{"formula": "PZT 50/50", "sg": "No. 107", "xc": "SCAN", "remark": "doubtful", "electron effective mass m* [m₀]": 0.91}
{"formula": "Ti2MoVSi4", "sg": "Pmm2", "xc": "DFT-PBE", "atomic volume [Å³/atom]": 15}
{"formula": "ordered Ta₀.₅Nb₀.₅C", "sg": "No. 187", "case": "-0.8% biaxial strain in the (0001) plane", "xc": "DFT-PBEsol", "electronic density of states near the Fermi level (within about 0.2 eV) [states/eV per atom]": 0.769, "mean Fermi velocity ⟨v_F⟩ [10⁵ m/s]": 3.579}
{"formula": "LaAgGa₃", "sg": "No. 119", "xc": "DFT-PBEsol", "electronic density of states near the Fermi level (within about 0.2 eV) [states/eV per atom]": 0.259}
{"formula": "SrAg₂Si₂", "sg": "No. 139", "case": "+3% biaxial strain in the (001) plane, other dimensions held", "xc": "PET-MAD-S 1.6 (machine-learned potential)", "strain energy per atom [meV atom⁻¹]": 16.42, "mean in-plane stress (negative in compression) [GPa]": 4.058}
{"formula": "InGaO₃", "sg": "No. 148", "case": "-2.4% uniaxial strain along [1-100], other dimensions held", "xc": "DFT-HSE06", "computed bandgap energy [eV]": 3.3, "lab value": "unstrained InGaO3 (β-Ga2O3 type, C2/m): band gap 3.3 eV (approximate)"}
{"formula": "Ti₂TaVSi₄", "sg": "No. 47", "case": "+2.4% uniaxial strain along [100], other dimensions held", "xc": "PET-OMat-S (machine-learned potential)", "strain energy per atom [meV atom⁻¹]": 6.161, "uniaxial stress σ (positive in tension) [GPa]": 5.460}
{"formula": "PbO", "case": "sheet, on the lattice of SnO", "xc": "DFT-PBEsol", "ionization potential [eV]": 4.9}
{"formula": "rubidium lead iodide", "sg": "No. 221", "case": "at 2 GPa", "xc": "PET-OMat-S (machine-learned potential)", "atomic volume [Å³/atom]": 47}
{"formula": "TiWN₂", "sg": "No. 156", "xc": "DFT-r2SCAN", "electronic density of states near the Fermi level (within about 0.4 eV) [states/eV per atom]": 0.331, "energy relative to the P-6m2 ordering with 8% unlike pairs [meV atom⁻¹]": -103.2}
{"formula": "Ga₂AlN₃", "sg": "No. 156", "case": "+1.5% biaxial strain in the (0001) plane", "xc": "HSE06@PBE", "computed bandgap energy [eV]": 3.5, "lab value": "Ga2AlN3 (alloy, P63mc): band gap 4.09 eV (film, photoluminescence peak)"}
{"formula": "B1 hafnium nitride", "xc": "optB88-vdW", "formation energy per atom [eV/atom]": -2.1, "lab value": "formation enthalpy -88.24 kcal/mol (cubic)"}